First-principles data

| Formula | Symmetry | Case | observed | Method | Remark | net magnetization [Bohr magnetons per atom] |
|---|---|---|---|---|---|---|
| rhombohedral vanadium ditelluride (VTe2) | R3m | - | - | HSE06+D3(BJ) | - | 0.33 |
| triclinic HgMn3Te4 | P1 | ε_[010] = -3%, uniaxial | - | DFT-r2SCAN | - | 0.00 |
| rhombohedral Cl6Li2Re | R-3 | - | - | r2SCAN+D3(BJ)+SOC | - | 0.33 |
| tetragonal CCr2Ge2La | P4/mmm | - | - | MN15-L | - | 0.77 |
| trigonal MoNbSeTe3 | P3m1 | under biaxial strain of -1.5% in the (0001) plane | - | DFT-HSE06 | - | 0.14 |
| orthorhombic Co3O5Sr2 | Immm | - | - | mBEEF | - | 0.75 |
| Co7Al | Fm-3m | +1.5% uniaxial strain along [001] | - | DFT-HSE06 | - | 1.42 |
| LiLa2RuO6 | C2/m | - | - | DFT-r2SCAN | not the ground state | 0.30 |
| orthorhombic AlCoRu | Cmcm | - | - | r2SCAN+rVV10 | - | 0.90 |
| ScSbNi2O6 | R3 | - | - | PBEsol+SOC | not the ground state | 0.40 |
| monoclinic ruthenium(III) bromide (RuBr3) | C2/m | - | - | DFT-HSE06 | - | 0.25 |
| rhombohedral CdCo3O4 | R-3m | - | - | DFT-r2SCAN | not the ground state | 1.12 |
| Heusler Co2FeSn | - | - | Co2FeSn (Fm-3m): saturation moment per atom 1.295 μB (film, 5 K, magnetometry) | DFT-PBEsol | - | 1.38 |
| monoclinic Ca2CoPt3 | C2/m | - | - | DFT (LDA) | - | 0.00 |
| trigonal BaMn2P2 | P-3m1 | - | - | DFT-PBEsol | - | 0.71 |
| monoclinic nickel tungstate (NiWO4) | P2/c | under biaxial strain of +1.5% in the (100) plane | - | BLYP+U | not the ground state | 0.33 |